First-principles data

r²SCAN+rVV10 predicts that Sr4LaAsSe4 [I4/mmm] has a G-modulus of 34 GPa and a Young's modulus of 83 GPa.

DFT (r2SCAN) gives rhombohedral Tl2SnB6O12 [R-3] a G-modulus of 25 GPa and a Young's modulus of 64 GPa.

DFT (r2SCAN) gives tetragonal Ti2Co2SnTe [I-42d] a G-modulus of 80 GPa and a Young's modulus of 204 GPa.

DFT (r2SCAN) gives triclinic Lu4Sn3O12 [P-1] a G-modulus of 85 GPa and a Young's modulus of 220 GPa.

DFT (r2SCAN) gives hexagonal lanthanum heptatantalate [P-6c2] a G-modulus of 36 GPa and a Young's modulus of 103 GPa.

DFT (r2SCAN) gives cubic LaCoSi [P2_13] a G-modulus of 28 GPa and a Young's modulus of 76 GPa.

r²SCAN+U predicts that triclinic Ba2Sr6AlV3O16 [P-1] has a G-modulus of 69 GPa and a Young's modulus of 174 GPa.

r²SCAN+rVV10 predicts that Ga2SiTe [I-42d] has a G-modulus of 36 GPa and a Young's modulus of 89 GPa.

DFT (r2SCAN) predicts that NiGe2 [Cmce] has a G-modulus of 50 GPa and a Young's modulus of 133 GPa.

DFT (r2SCAN) predicts that triclinic NdTbGaAlO6 [P-1] has a G-modulus of 105 GPa and a Young's modulus of 268 GPa.

DFT (r2SCAN) predicts that tetragonal Ba2O(O2) [P4/nmm] has a G-modulus of 36 GPa and a Young's modulus of 92 GPa.

DFT (r2SCAN) predicts that orthorhombic Cu3SeBr2 [Imm2] has a G-modulus of 15 GPa and a Young's modulus of 40 GPa.

DFT (r2SCAN) predicts that orthorhombic ferric oxide [Pbca] has a G-modulus of 85 GPa and a Young's modulus of 223 GPa. Measurements on Fe2O3 (R-3c) find a Young's modulus of 228 GPa (298 K). Measurements on Fe2O3 (hematite, R-3c) find a shear modulus of 91 GPa (298 K).

r²SCAN+rVV10 predicts that tetragonal NaSr2Nb3Ru8Sn5 [P4/mmm] has a G-modulus of 35 GPa and a Young's modulus of 89 GPa.

r²SCAN+rVV10 gives orthorhombic Nb5MoTe4 [Cmmm] a G-modulus of 33 GPa and a Young's modulus of 85 GPa.

DFT (r2SCAN) predicts that Co2As2O7 [P21/c] has a G-modulus of 50 GPa and a Young's modulus of 130 GPa.